Simulation summary

Crystal	Space group	System	Functional	WF [eV]	experiment
Hf4TaN4H	I4/m	(001) surface	DFT-PBEsol	2.98	-
Fe4N3	I4/mmm	(112) surface	DFT-r2SCAN	5.80	-
HfPd(110)	Cmcm	-	DFT-r2SCAN	4.30	-
Mg2In3(150)	Cmmm	-	r2SCAN+rVV10	3.90	-
Mg4Ge2Te3(11-20)	P63/mmc	-	r2SCAN+rVV10	4.45	-
FePt4(121)	I4/m	-	DFT-r2SCAN	5.43	-
Lu2AgZn(110)	Fm-3m	-	DFT-r2SCAN	3.72	-
Ac3P2S	Immm	(103) surface	r2SCAN+rVV10	2.38	-
orthorhombic TiNiSi	Pnma	(201) surface, no spin	DFT-r2SCAN	4.18	-
Ti2Ta3W2N8(0001)	P63/mmc	-	DFT-r2SCAN	6.90	-
K3Li5Bi2(0001)	P-3m1	-	r2SCAN+rVV10	2.04	-
Ru3B2	P63/mmc	(0001) surface	DFT-r2SCAN	4.24	-
L12 Ni3Ge(110)	-	-	DFT-r2SCAN	4.69	-
B2 YZn(211)	-	-	DFT-r2SCAN	3.27	-
Ge3Ir2S3(02-21)	R-3	-	DFT-r2SCAN	4.74	-
C15 ErPt2(100)	-	-	DFT-r2SCAN	3.72	-
HfPt5Zn(112)	P4/mmm	-	DFT-r2SCAN	5.06	-
BaW4Al2B4(001)	I-42m	-	DFT-r2SCAN	2.29	-
bcc gold(111)	-	-	DFT-r2SCAN	5.06	Au (Fm-3m): work function = 5.18 eV ((111) face, Kelvin probe force spectroscopy)
Li2PdSn	F-43m	(210) surface	DFT-r2SCAN	3.70	-
Mn4ScN5	Immm	(105) surface	DFT-PBEsol	3.69	-
Ti3CuAu2(001)	Pmma	-	DFT-r2SCAN	4.43	-
V3O	C2/m	(40-1) surface	DFT-r2SCAN	3.69	-
Ag4PbHgZn4(AsO4)6(100)	C2	-	DFT-r2SCAN	7.29	-